Computed values

PBE+D3(BJ) run on β-Si3N4, (0001) surface, 7.3 Å thick film finished: ionisation energy = 5.77 eV
DFT-PBEsol run on K2Hg2BiSb (P-6m2), neutral Hg-on-Bi antisite, 24-atom cell, from the pure elements finished: E_form = 0.18 eV
DFT-HSE06 run on Sb2SeTe2, 2D sheet (remark: doubtful) finished: ionisation energy = 5.28 eV
DFT-r2SCAN run on ordered Ge0.125Si0.875 (P21/m, monoclinic), gallium substituting for silicon (site 4 of 7), on 1 of 28 sublattice sites finished: cell length a = 6.684 Å, b-axis length = 3.875 Å, lattice constant c = 12.86 Å, mean distance between the dopant and its 4 nearest neighbours = 2.392 Å, per-atom volume change ΔV/V0 = 0.438 %
DFT-PBE run on alpha-PbO2-type SnO2 (Pbcn, orthorhombic), (001) surface, 5.3 Å thick film finished: ionisation energy = 7.33 eV [experiment: SnO2 (rutile, P42/mnm): ionisation energy = 8.5 eV]
DFT-PBEsol run on rock-salt ScN (Fm-3m), (001) surface, 6.7 Å film finished: electron affinity χ = 3.48 eV
DFT (LDA) run on Sn2PtS6 (P-3m1), As substituting for S (site 1 of 3), 1 in 24 (remark: doubtful: it includes the strain energy of another functional's geometry) finished: energy of substitution = 0.87 eV
DFT-PBE run on MgZn3O4 (Amm2), (010) surface, 11.9 Å film finished: mean nearest-neighbor separation = 1.931 Å, film thickness measured between the outermost atomic centers = 10.90 Å, shortest nearest-neighbor distance = 1.867 Å
DFT-PBE run on Sn2Ge3SeTe4 (Cm, monoclinic) (remark: doubtful: the gap is so narrow that the bands may be inverted) finished: hole eff. mass (directional harmonic avg.) = 0.189 m_0
DFT-r2SCAN run on MnSb (P63/mmc, hexagonal), (11-20) surface, 4.0 Å thick film finished: vacuum work function = 4.56 eV
GFN1-xTB (tight binding) run on Si2CGe (R3m, rhombohedral), antimony substituting for silicon (next to 4 C), on 1 of 16 sublattice sites finished: electronic DOS in a window of about ±0.4 eV centered on the Fermi energy = 0.135 states/eV per atom
PBE+D3(BJ) run on VZrHfTe6 (Cm, monoclinic), 2D sheet, layer count 2 finished: vacuum work function = 4.87 eV